DFT results

Within DFT-PBE, Pb₂SSe (space group R3̄m) is found to have a lowest optical phonon at the zone centre (negative if imaginary) of 42.14 cm⁻¹.
Ta₃Nb₃Pb₂ (space group R32) (biaxially strained by -1.2% in the (0001) plane) was studied in PET-OMAD-S (machine-learned potential), where its energy relative to the unstrained cell equals 2.300 meV/atom and its mean in-plane stress, positive in tension equals -1.740 GPa.
In experiments on Ga2AlN3 (alloy, P63mc), the band gap is 4.09 eV (film, photoluminescence peak). Ga2AlN3 (space group P3m1) (at 16 GPa) was studied in HSE06@PBE, where its calculated smallest direct gap equals 4.251 eV.
Within DFT-PBE, Mg₈S₇Se (space group P3m1) (uniaxial [0001] strain of +0.5%) is found to have a hole mass (harmonic mean over directions) of 0.677 m_e.